DFT results

1. CdBe3S2Se2 (P3m1): GGA-PBE mean electron mass 0.31 electron masses
2. Mg2TiGeO6 (R3), +0.8% biaxial strain in the (0001) plane: GGA-PBE mean electron mass 1.32 electron masses
3. TaNbW2C2N2 (Pmm2), (001)-plane biaxial strain: +1.5%: MACE-MPA-0 (machine-learned potential) volume 10.7 Å³ per atom
4. sarcopside-type Ni3P2O8, +3% [010] uniaxial strain: LDA+U net moment 0.46 μB per atom
5. alpha-Sn (Fd-3m): PET-OMat-S (machine-learned potential) volume 36.8 Å³ per atom [lab value: volume = 34.19 Å³/atom (diffraction)]
6. vacancy-ordered double perovskite rubidium hexachlorotellurate (Fm-3m): rSCAN volume 30.0 Å³ per atom [lab value: volume = 29.77 Å³/atom (diffraction)]
7. ScInN2 (P4/mmm): r²SCAN energy relative to the R-3m order 30.47 meV/atom
8. magnesium metagermanate ilmenite, cell parameters taken from MgTiO3: LDA elastic constant C33 268.7 GPa, elastic constant C44 78.35 GPa, Poisson's ratio (Hill average) 0.248, longitudinal speed of sound in a polycrystal 7.638 km/s, transverse speed of sound in a polycrystal 4.424 km/s, elastic Debye temperature 681.4 K [lab value: unstrained MgGeO3 (ilmenite structure, R-3): longitudinal speed of sound = 7.97 km/s (polycrystal), transverse speed of sound = 4.21 km/s (polycrystal)]
9. NiCu3 (I4/mmm): EAM (force field) lowest optical phonon at the zone centre (negative if imaginary) 183.8 cm⁻¹
10. AgGaOS (P3m1): GGA-PBEsol calculated band gap 0.00 eV
11. MnCo3 (P4/mmm), -2% biaxial strain in the (001) plane: r2SCAN+rVV10 density of states within about 0.2 eV of the Fermi level 0.702 states/eV per atom, mean Fermi velocity 3.118 10⁵ m/s, spin polarisation near the Fermi level -62.46 %, largest spin moment on one atom 3.294 μB [lab value: unstrained Co0.75Mn0.25 (alloy, Fm-3m): ordered moment = 0.6 μB (for Co, average moment)]
12. PbFeO2 (P4/mmm): r²SCAN density of states within about 0.2 eV of the Fermi level 0.221 states/eV per atom, mean Fermi velocity 3.272 10⁵ m/s, spin polarisation near the Fermi level -55.82 %, largest spin moment on one atom 3.466 μB
13. RhNi2Cu2Al5 (Cm), +3% shear strain between [001] and [010]: GGA-PBEsol density of states within about 0.2 eV of the Fermi level 0.360 states/eV per atom, energy relative to the unstrained cell 2.556 meV/atom, shear stress 2.004 GPa
14. ordered In0.5Ga0.5Se, two-dimensional crystal, +4% equibiaxial in-plane strain: LDA (remark: without LO-TO splitting) top optical phonon 259 cm⁻¹
15. In2Al2PSb3 (Pmm2): SevenNet-l3i5 (machine-learned potential) energy of formation -0.19 eV per atom
16. tungsten disulfide, two-dimensional crystal: LDA calculated band gap 2.00 eV
17. Ge2SSe, sheet, +1% biaxial strain in its plane: GGA-PBEsol mean distance to the nearest neighbour 2.437 Å, height between the outermost atoms 2.480 Å, shortest distance from Ge to its first shell of neighbours 2.362 Å, longest distance from Ge to its first shell of neighbours 3.017 Å
18. chromium sulfide bromide, two-dimensional crystal, -1.2% in-plane uniaxial strain perpendicular to the shortest lattice vector: PBE+U largest spin moment on one atom 2.971 μB
19. NbWS4, two-dimensional crystal: GGA-PBE density of states within about 0.2 eV of the Fermi level 0.444 states/eV per atom
20. VPtS4 (P2/m): PBE+D3(BJ) density of states within about 0.2 eV of the Fermi level 0.418 states/eV per atom, spin polarisation near the Fermi level 75.07 %, largest spin moment on one atom 1.138 μB
21. Ba4PbHf5O15 (P4/mmm): WC mean electron mass 1.02 electron masses
22. MnFe2Co9 (P4/mmm): AM05 (remark: doubtful: it includes the strain energy of another functional's geometry) energy of formation 0.08 eV per atom
23. CH (P-3m1), +4.5% shear strain between [11-20] and [1-100]: r²SCAN calculated band gap 3.76 eV
24. lithium oxide (Fm-3m): PET-OMAD-S+D3(BJ) (machine-learned potential) bulk modulus 93 GPa [lab value: bulk modulus = 82 GPa (300 K, from elastic constants by inelastic neutron scattering)]
25. Zn3SeTe2 (P-3m1): MACE-MPA-0 (machine-learned potential) bulk modulus 55 GPa
26. hexagonal La2O2S (P-3m1), -1.2% biaxial strain in the (11-20) plane: PET-OMat-S (machine-learned potential) volume 19.6 Å³ per atom [lab value: unstrained La2O2S (P-3m1): volume = 19.70 Å³/atom (diffraction)]
27. Ti2Sn3O10 (P-421m): GGA-PBEsol (remark: doubtful: it includes the strain energy of another functional's geometry) energy of formation -2.32 eV per atom
28. thortveitite-type In2Ge2O7 (C2/m), +2% uniaxial strain along [010]: TPSS hole mass (harmonic mean over directions) 1.361 m_e
29. BST50 (P4/mmm): GGA-PBEsol (remark: doubtful) hole mass (harmonic mean over directions) 1.127 m_e
30. Pt2NiCu (P-6m2): SevenNet-0 (machine-learned potential) volume 13.9 Å³ per atom
31. AlB5N6 (P-6m2): LDA (remark: doubtful: it includes the strain energy of another functional's geometry) energy of formation -1.06 eV per atom
32. CdZnSSe (P3m1), (0001)-plane biaxial strain: +2.4%: SevenNet-0 (machine-learned potential) (remark: without LO-TO splitting) top optical phonon 255 cm⁻¹